Simulation summary

[PET-OMat-S (machine-learned potential)] Ga6NP5 in C222, +2.4% biaxial strain in the (001) plane: atomic volume = 19.6 Å3/atom
[PET-OMAD-S (machine-learned potential)] TiWO5 in I4mm, at 16 GPa: atomic volume = 14.8 Å3/atom
[GGA-PBEsol] Cu4OS in P-43m, +2% uniaxial strain along [111]: atomic volume = 15.6 Å3/atom
[GGA-PBE] CoNi3Si4 in Pm, +2% uniaxial strain along [010]: atomic volume = 12.1 Å3/atom
[GGA-PBEsol] Ru2Ge in P63/mmc, at 4.5 GPa: atomic volume = 13.5 Å3/atom
[GGA-PBEsol] SnHfS4 in Cmmm: atomic volume = 22.5 Å3/atom
[revTPSS] Cr3GaB4 in Pmmm, +3.6% biaxial strain in the (001) plane: atomic volume = 9.0 Å3/atom
[GGA-PBE] ilmenite-type MgGeO3 in R-3: atomic volume = 10.1 Å3/atom [experiment: volume 9.67 Å³/atom (diffraction)]